First-principles data

Q: What does DFT (PBE) give for an In-on-Mg substitution in Sc6MgCdC2 (space group Fm-3m, #225) (sublattice concentration 1/4) (remark: doubtful: it includes the strain energy of another functional's geometry)?
A: The ΔE_sub is -1.9 eV.

Q: What does DFT (PBE) give for a ReSTe(001) slab (space group F-43m, #216) (film 5.0 angstroms in thickness)?
A: The work function φ is 4.7 eV.

Q: What does PET-MAD-S 1.6 (machine-learned potential) give for ordered Mo0.5W0.5N (space group P-6m2, #187)?
A: The atomic volume is 10 Å3/atom.

Q: What does DFT (PBEsol) give for the (100) surface of LaPd2Sb2 (space group P4/nmm) (4.6 Å film)?
A: The surface energy σ is 0.8 J m-2.

Task: estimate the r2SCAN meta-GGA result for Ag5Cu2Al5 (space group P3m1, #156).
Answer: density of states within about 0.4 eV of the Fermi energy 0.329 states/eV per atom

Q: What does HSE06@PBE give for a chalcopyrite LiInTe2(110) slab (film 13.8 angstroms in thickness)?
A: The VBM depth below vacuum is 6.1 eV.

Q: What does PBEsol+D3(BJ) give for a nanosheet of InTe (space group R3m, #160) (1 ML)?
A: The VBM depth below vacuum is 5.5 eV.

Task: estimate the DFT (PBE) result for a TaMnSi4(100) slab (space group C2/m, #12) (film 3.9 angstroms in thickness).
Answer: density of states within about 0.2 eV of the Fermi energy 0.749 states/eV per atom, near-EF spin polarization 18.28 % and largest atomic spin magnetic moment 1.504 μ_B

Q: What does PET-OMAD-S (machine-learned potential) give for MnP-type PtGe (space group Pnma, #62)?
A: The E_form is -0.5 eV atom⁻¹.
Measurements on it find a formation enthalpy of -91 kJ/mol (by direct synthesis calorimetry).

Q: What does DFT (PBEsol) give for an ordered Mg0.5Zn0.5O(11-20) slab (space group P3m1, #156) (film 4.9 angstroms in thickness)?
A: The average nearest-neighbor distance is 1.906 Å, the z_max − z_min of the slab's atomic positions is 3.296 Å and the minimum interatomic distance is 1.866 Å.

Task: estimate the optB88-vdW result for GeSb2Se4 (space group R3m, #160).
Answer: E_form -0.3 eV atom⁻¹

Q: What does r²SCAN+SOC give for hcp Ru (space group P63/mmc)?
A: The density of states within about 0.2 eV of the Fermi energy is 0.776 states/eV per atom and the average vF is 6.765 10⁵ m/s.

Task: estimate the DFT (PBEsol) result for ordered GaAs0.75Sb0.25 (space group Cm, #8).
Answer: a 15.21 Å, lattice constant b 4.090 Å, lattice parameter c 7.075 Å, crystal density 5.327 g/cm³, average nearest-neighbor distance 2.487 Å and conventional-cell β 117.7 °

Task: estimate the DFT (PBE) result for CdHg2Zn5S8 (space group Pm, #6) (remark: doubtful: it includes the strain energy of another functional's geometry).
Answer: formation energy referenced to the Pm phases of Hg3Zn5S8 and Cd3Zn5S8 0.069 meV/atom

Task: estimate the PET-MAD-S 1.6 (machine-learned potential) result for a nanosheet of ZrPtS2Te2 (space group Pm, #6) (1 ML) (remark: doubtful: it includes the strain energy of another functional's geometry).
Answer: E_form -0.8 eV atom⁻¹

Q: What does DFT-LDA give for a wurtzite GaSb(11-20) slab (space group P63mc, #186) (film 6.5 angstroms in thickness)?
A: The E_vac − E_CBM is 4.7 eV.
Experimentally, GaSb (F-43m) has an electron affinity of 4.06 eV (approximate value).

Task: estimate the r²SCAN+D3(BJ) result for a neutral Se antisite on the Te site in Hf2SSe2Te (space group P3m1, #156) (24-atom simulation cell).
Answer: mean outward relaxation of the nearest neighbours around the defect -0.039 Å and maximum host-atom displacement 0.039 Å

Q: What does DFT (PBEsol) give for a Hf3C2N(001) slab (space group Immm, #71) (film 14.5 angstroms in thickness)?
A: The work function φ is 3.9 eV.

Task: estimate the DFT (PBEsol) result for Li4C2PN3 (space group Amm2, #38).
Answer: a 5.689 Å, lattice constant b 5.631 Å, lattice parameter c 8.967 Å, crystal density 1.442 g/cm³, average nearest-neighbor distance 1.607 Å and minimum interatomic distance 1.218 Å

Q: What does PET-OMat-S (machine-learned potential) give for a Se-on-Sb substitution in Ga2Al2As3Sb (space group Pmm2, #25) (sublattice concentration 1/4)?
A: The ΔE_sub is -0.9 eV.

Q: What does DFT (PBEsol) give for a Ti3CN2(001) slab (space group I4/mmm, #139) (film 12.7 angstroms in thickness)?
A: The surface energy σ is 1.3 J m-2.

Task: estimate the DFT (PBEsol) result for a rutile-type CoF2(100) slab (film 11.5 angstroms in thickness).
Answer: net spin moment 1.0 Bohr magnetons per atom

Task: estimate the r2SCAN meta-GGA result for a GaNbO4(100) slab (space group I-4m2, #119) (film 3.8 angstroms in thickness).
Answer: E_vac − E_CBM 3.8 eV

Q: What does PBE+D3(BJ) give for a nanosheet of InS (space group P63/mmc, #194) (number of layers: 2)?
A: The VBM depth below vacuum is 6.1 eV.

Q: What does PBE+D3(BJ) give for a nanosheet of TiSSe (space group P63mc, #186) (number of layers: 3) (remark: doubtful: the k-mesh, or the interpolation on it, may be too coarse)?
A: The density of states within about 0.2 eV of the Fermi energy is 0.255 states/eV per atom.

Q: What does PET-OMAD-S+D3(BJ) (machine-learned potential) give for ordered SnS1.5Se0.5 (space group Cm, #8)?
A: The atomic volume is 22 Å3/atom.

Task: estimate the DFT-LDA result for a nanosheet of hexagonal GaTe (space group P63/mmc, #194) (number of layers: 4).
Answer: VBM depth below vacuum 4.6 eV
Measurements on GaTe (C2/m) find an ionisation energy of 4.95 eV.

Q: What does DFT (PBEsol) give for Cd4HgSSe4 (space group R3m, #160)?
A: The bulk modulus is 53 GPa.

Task: estimate the DFT-LDA result for a Nb-on-Ta substitution (4-fold site) in α-Ta5Si3 (doped with 10% niobium).
Answer: density of states within about 0.4 eV of the Fermi energy 0.372 states/eV per atom

Q: What does PBE+D3(BJ) give for TaNb5O9Se3 (space group P31m)?
A: The density of states within about 0.4 eV of the Fermi energy is 0.643 states/eV per atom and the formation energy referenced to the P3m1 phases of Ta2O3Se and Nb2O3Se is -2.985 meV/atom.

Task: estimate the rev-vdW-DF2 result for a Ga-on-Si substitution in BaAlSi (space group P-6m2, #187) (doped with 12.5% gallium).
Answer: density of states within about 0.4 eV of the Fermi energy 0.532 states/eV per atom

Q: What does DFT (PBE) give for a (001) film of W (about 14 Å thick, with Ti for the outermost W)?
A: The work function φ is 2.6 eV.